hexagonal lutetium rhodium tin silicide (Lu3Rh9Sn3Si2) in No. 189
functional: r2SCAN
atomic volume: 17 A^3/atom

tetragonal zinc palladium fluoride (ZnPdF4) in No. 109
functional: r2SCAN
atomic volume: 13 A^3/atom

LiEuBr3 in Pnma
functional: r2SCAN
atomic volume: 27 A^3/atom

trigonal magnesium chromium oxide (MgCrO4) in No. 152
functional: PBE
atomic volume: 20 A^3/atom
experiment: MgCrO4 (Cmcm): volume 11.78 Å³/atom (diffraction)

monoclinic calcium titanium oxide (Ca2TiO4) in No. 14
functional: r2SCANh
atomic volume: 13 A^3/atom

rhombohedral titanium niobium antimonide (Ti3Nb3Sb2) in No. 155
functional: PBE
atomic volume: 18 A^3/atom

NaNbTe2 in P63/mmc
functional: r2SCAN+rVV10
atomic volume: 25 A^3/atom

cubic barium boride (BaB6) in No. 221
functional: PBE
atomic volume: 11 A^3/atom
experiment: volume 11.11 Å³/atom (diffraction)

orthorhombic mercury cobalt oxide (HgCoO2) in No. 43
functional: r2SCAN+U
atomic volume: 17 A^3/atom

triclinic bismuth gold bromide (BiAuBr6) in No. 2
functional: r2SCAN+rVV10
atomic volume: 31 A^3/atom

NiAs-type PtBi
functional: r2SCAN
atomic volume: 23 A^3/atom
experiment: volume 22.13 Å³/atom (diffraction)

hexagonal barium silver arsenide (BaAgAs) in No. 187
functional: r2SCAN
atomic volume: 28 A^3/atom
experiment: BaAgAs (P63/mmc): volume 27.32 Å³/atom (diffraction)

orthorhombic TlHg3O2F3 in No. 36
functional: r2SCAN+rVV10
atomic volume: 16 A^3/atom

monoclinic cesium copper oxide (Cs4CuO4) in No. 12
functional: r2SCAN+rVV10
atomic volume: 23 A^3/atom

cubic cesium rubidium zirconium fluoride (CsRbZrF6) in No. 216
functional: r2SCAN
atomic volume: 24 A^3/atom

triclinic Mn4AsBr5 in No. 1
functional: r2SCAN+U
atomic volume: 29 A^3/atom

Sr2Os3Si3 in P4/nmm
functional: r2SCAN
atomic volume: 21 A^3/atom

RbBiO2 in R-3m
functional: r2SCAN
atomic volume: 19 A^3/atom

rhombohedral Hg3TeCl4 in No. 146
functional: PBE
atomic volume: 36 A^3/atom

K2Cu2NiO4 in C2/m
functional: r2SCAN
atomic volume: 16 A^3/atom

Ca2UO4 in Pbam
functional: r2SCAN+U
atomic volume: 15 A^3/atom

monoclinic (SOCl2)2(Cl2) in No. 12
functional: r2SCAN+D4
atomic volume: 27 A^3/atom

monoclinic iridium tantalum telluride (IrTaTe4) in No. 12
functional: HSE06+D3
atomic volume: 24 A^3/atom

trigonal Dy2O2Te in No. 164
functional: PBE
atomic volume: 19 A^3/atom
experiment: Dy2O2Te (I4/mmm): volume 19.09 Å³/atom (diffraction)

Mg(OH)2 in Pmn21
functional: r2SCAN
atomic volume: 8 A^3/atom
experiment: Mg(OH)2 (P-3m1): volume 8.15 Å³/atom (diffraction)

K2PdTe2 in Immm
functional: PBEsol
atomic volume: 32 A^3/atom

monoclinic lithium manganese oxide (Li2Mn3O7) in No. 12
functional: r2SCAN+U
atomic volume: 10 A^3/atom

rhombohedral rubidium barium fluoride (RbBa2F5) in No. 160
functional: HSE06
atomic volume: 21 A^3/atom

orthorhombic thallium lead fluoride (TlPbF6) in No. 38
functional: r2SCAN
atomic volume: 12 A^3/atom

cubic barium manganese uranium oxide (Ba2MnUO6) in No. 225
functional: r2SCAN
atomic volume: 15 A^3/atom

tetragonal sodium cobalt sulfide (NaCoS2) in No. 122
functional: r2SCAN
atomic volume: 20 A^3/atom

tetragonal intermetallic Ti2Rh in No. 140
functional: PBE
atomic volume: 17 A^3/atom